Calculated properties

With r2SCAN, we obtain for TiTaSi (I4/mmm) a lattice constant a of 3.759 Å, a lattice constant c of 14.05 Å, a density of 8.592 g/cm³, a mean distance to the nearest neighbour of 2.609 Å and a mean distance from Ti to its 5 nearest neighbours of 2.680 Å.
Calculations on a substitutional germanium impurity at the aluminum site (Ge_Al) (site 2 of 4) in Al4NP2As (Pmm2) (substituted fraction x = 1/16) with r2SCAN yield a lattice constant a of 3.707 Å, a lattice constant b of 3.717 Å, a lattice constant c of 10.37 Å, a mean distance from the doped site to its 4 nearest neighbours of 2.369 Å and a change in volume per atom of 0.053 %.
Calculations on MnFe8Pt2Pd (Pm) with PBEsol (remark: not the ground state) yield a lattice constant a of 5.125 Å, a lattice constant b of 3.798 Å and a lattice constant c of 8.120 Å.
With r2SCAN, we obtain for Ge7C (Pm) a lattice constant a of 6.288 Å, a lattice constant b of 3.804 Å and a lattice constant c of 6.624 Å.
With r2SCAN, we obtain for Li2LaBiSe4 (P2/m) a lattice constant a of 7.006 Å, a lattice constant b of 4.216 Å and a lattice constant c of 7.275 Å.
Calculations on a substitutional hydrogen impurity at the oxygen site (H_O) (site 2 of 2) in Ba2Ir3O9 (I23) (substituted fraction x = 1/18) with r2SCAN yield a lattice constant a of 9.386 Å, a mean distance from the doped site to its 2 nearest neighbours of 1.780 Å and a change in volume per atom of -2.104 %.
Calculations on a substitutional cobalt impurity at the niobium site (Co_Nb) in diniobium pentoxide (Nb2O5) (C2/m) (doped with 25% cobalt) with PBEsol yield a lattice constant a of 8.041 Å, a lattice constant b of 6.651 Å and a lattice constant c of 5.273 Å.
Calculations on Nb substituting for Mo in MoFeIr6 (P4/mmm) (1 in 4) with r2SCAN (remark: not the ground state) yield a lattice constant a of 3.849 Å, a lattice constant c of 7.669 Å, a mean distance from the doped site to its 12 nearest neighbours of 2.736 Å and a change in volume per atom of 0.383 %.
Calculations on a substitutional cadmium impurity at the gallium site (Cd_Ga) in TlSe-type InGaTe2 (I4/mcm) (substituted fraction x = 1/8) with r2SCAN yield a lattice constant a of 8.396 Å, a lattice constant c of 6.914 Å, a mean distance from the doped site to its 4 nearest neighbours of 2.840 Å and a change in volume per atom of -1.606 %.
With HSE06, we obtain for Ge substituting for Sn in Cu2ZnSnS4 (Pmn21) (1 in 4) a lattice constant a of 7.609 Å, a lattice constant b of 6.643 Å, a lattice constant c of 6.303 Å, a mean distance from the doped site to its 4 nearest neighbours of 2.252 Å and a change in volume per atom of -1.581 %.
Calculations on NdCuGa3 (I4mm) with PBEsol yield a lattice constant a of 4.175 Å, a lattice constant c of 10.36 Å, a density of 7.670 g/cm³, a mean distance to the nearest neighbour of 2.535 Å and a shortest distance between two atoms of 2.357 Å. As measured, NdCuGa3 (I4mm) has a = 4.191, c = 10.409 Å (200 K, diffraction).
Calculations on CoAl7 (P2/m) with r2SCAN yield a lattice constant a of 4.690 Å, a lattice constant b of 2.809 Å, a lattice constant c of 9.037 Å and a β of the conventional cell of 99.74 °.
Calculations on a substitutional cadmium impurity at the sodium site (Cd_Na) in sodium tetrachlorogallate (NaGaCl4) (P212121) (substituted fraction x = 1/4) with PBEsol yield a lattice constant a of 6.065 Å, a lattice constant b of 9.950 Å, a lattice constant c of 10.91 Å, a mean distance from the doped site to its 6 nearest neighbours of 3.000 Å and a change in volume per atom of 4.797 %.
Calculations on a substitutional molybdenum impurity at the chromium site (Mo_Cr) in V4CrMn3 (P4/mmm) (substituted fraction x = 1/4) with r2SCAN yield a lattice constant a of 2.873 Å, a lattice constant c of 11.54 Å, a mean distance from the doped site to its 8 nearest neighbours of 2.538 Å and a change in volume per atom of 1.281 %.
With r2SCAN, we obtain for a substitutional mercury impurity at the zinc site (Hg_Zn) in CdZnO2 (P-4m2) (substituted fraction x = 1/8) a lattice constant a of 3.428 Å, a lattice constant c of 9.768 Å, a mean distance from the doped site to its 4 nearest neighbours of 2.253 Å and a change in volume per atom of 2.522 %.
Calculations on beryllium monosulfide (BeS) (P42/mnm) with HSE06 yield a lattice constant a of 5.891 Å, a lattice constant c of 3.447 Å, a density of 2.281 g/cm³, a mean distance to the nearest neighbour of 2.081 Å and a mean distance from S to its 4 nearest neighbours of 2.103 Å. Measurements on BeS (cubic, F-43m) find a density of 2.36 g/cm³ (298 K).